Computed values

Crystal	Symmetry	System	Theory	Remark	Calculated smallest direct gap [eV]	experiment
Mo2S3Te	-	2D slab	DFT-PBE	-	1.446	-
trigonal WMoS3Se	No. 156	-1.5% biaxial strain in (0001), no Poisson relaxation	HSE06@PBE	-	2.046	-
orthorhombic CsCdI2Br	No. 47	[010] axis strained by +2.4%, remaining dimensions unchanged	DFT-PBE	-	1.454	-
orthorhombic W2Se3Te	No. 31	-	HSEsol	-	1.337	-
3C-SiC	F-43m	+3.6% uniaxial strain along [110]	DFT-HSE06	-	5.661	unstrained SiC (3C, F-43m): smallest direct gap 6.0 eV (298 K)
monoclinic GeSiN2O	No. 9	at 6 GPa	AM05	-	4.079	-
trigonal Sr3CaNb2O9	No. 164	-	r²SCAN+rVV10	-	3.491	-
tetragonal MgZnO2	No. 123	+3% biaxial strain in (001), no Poisson relaxation	HSE06@PBE	-	3.684	MgZnO2 (alloy, P63mc): band gap 4.5 eV (film)
galena (lead sulfide)	-	-	GW (G₀W₀@PBE)	-	0.822	smallest direct gap 0.41 eV (rocksalt, 300 K, direct)
tetragonal Al3PAs2	No. 119	-	HSE06@PBE	-	2.537	-
LiCuIn2Se4	I-4	-2.4% biaxial strain in the (001) plane	DFT-HSE06	-	1.342	unstrained LiCuIn2Se4 (alloy, I-42d): band gap 1.5 eV
tetragonal Sn2Si3Ge5	No. 119	+3% biaxial strain in (100), no Poisson relaxation	HSEsol	doubtful: the step to a band edge, which was taken from another method's bands, may not hold here	0.326	-
W3MoS8	P-6m2	-	GFN1-xTB (tight binding)	doubtful: it relaxed to a cell whose proportions differ from the given one's by over 8%	1.075	Mo0.25W0.75S2 (alloy, P63/mmc): band gap 2.27 eV (1 layer, 300 K, scanning tunnelling spectroscopy)
Y2Sc5GaN8	P4/mmm	-1% biaxial strain in the (001) plane	DFT-HSE06	-	1.114	-
Mg2CdZn2O5	R3m	+2.25% biaxial strain in the (10-10) plane, other dimensions held	DFT (LDA)	-	0.467	-
tetragonal ZnPbO2	No. 99	+0.8% uniaxial strain parallel to [110]	HSE06@PBE	-	3.047	-
defect chalcopyrite mercury indium selenide	-	-	HSE06@PBE	-	1.307	band gap 1.58 eV (experimental column of Table 2)
Zn3S2Te	P3m1	-	HSEsol	-	1.260	-
monoclinic CdIn2Se2Te2	No. 5	[100] axis strained by +3%, remaining dimensions unchanged	mBJ	-	1.582	-
griceite (lithium fluoride)	-	+0.5% uniaxial strain parallel to [001]	GW (G₀W₀@PBE)	-	13.27	unstrained LiF (Fm-3m): band gap 14.2 eV (single crystal, direct)
rhombohedral ZnSnN2 (zinc tin nitride)	No. 166	-	WC	-	0.583	-
MgCdZn2S4	P3m1	+3% uniaxial strain along [0001], other dimensions held	GLLB-SC	-	2.981	-
tetragonal In2PAs	No. 115	-	B3LYP	-	1.085	-
tetragonal Na3Cl2F	No. 139	in the Ag3Cl2F lattice	HSE06@PBE	-	6.478	-